DFT (PBEsol) run on CoFe5Ni2 in I4/mmm, +2% biaxial strain in the (001) plane finished: net magnetic moment μ = 1.93 Bohr magnetons per atom
r2SCAN meta-GGA run on open-framework Si (Si24) in Cmcm finished: mean atomic volume = 21.7 Å3/atom [experiment: Si (Fd-3m): volume 20.02 Å³/atom (diffraction)]
PET-OMAD-S (machine-learned potential) run on Al2GeS in I-42d, at 4 GPa finished: shear modulus (VRH average) = 29.48 GPa, isotropic Young's modulus in the Voigt–Reuss–Hill (VRH) scheme = 78.86 GPa, stiffness matrix element C11 = 103.9 GPa, stiffness matrix element C12 = 71.52 GPa, stiffness matrix element C13 = 66.30 GPa, stiffness matrix element C33 = 111.8 GPa
HSE06 hybrid DFT run on Au4Br8Li3Na in R-3m finished: calculated energy band gap = 3.98 eV
PET-OMat-S (machine-learned potential) run on CuPd5Sn4 in P4/mmm finished: shear modulus (VRH average) = 8.11 GPa, isotropic Young's modulus in the Voigt–Reuss–Hill (VRH) scheme = 23.72 GPa, stiffness matrix element C11 = 114.1 GPa, stiffness matrix element C12 = 103.0 GPa, stiffness matrix element C13 = 95.63 GPa, stiffness matrix element C33 = 120.8 GPa
r2SCAN meta-GGA run on BaO3Pt in P6_3/mmc finished: mean atomic volume = 15.3 Å3/atom
DFT (PBEsol) run on AgAu2Sn in P4/mmm finished: E_form = -0.10 eV atom⁻¹
DFT (PBEsol) run on Cu2FeGa3 in P4/mmm (remark: without LO-TO splitting) finished: highest phonon wavenumber at q = 0 (without LO–TO splitting) = 242 cm-1
AM05 run on O3PbZn in R32 finished: DOS within ~0.2 eV of EF = 0.249 states/eV per atom
DD-r2SCANH run on F6MnTi in Fm-3m, -1.5% biaxial strain in the (111) plane finished: maximum local spin moment = 4.678 μ_B
r2SCAN+D3(BJ) run on MoSe8VW2 in Imm2 finished: theoretical density = 7.810 g/cm3, average nearest-neighbor distance = 2.507 angstrom, unit-cell parameter a = 3.304 angstrom, b-axis length = 25.73 angstrom, c lattice constant = 5.734 angstrom, average of the 6 shortest interatomic distances from the V site = 2.476 angstrom
HISS run on B4Co2Fe in Immm finished: net magnetic moment μ = 0.59 Bohr magnetons per atom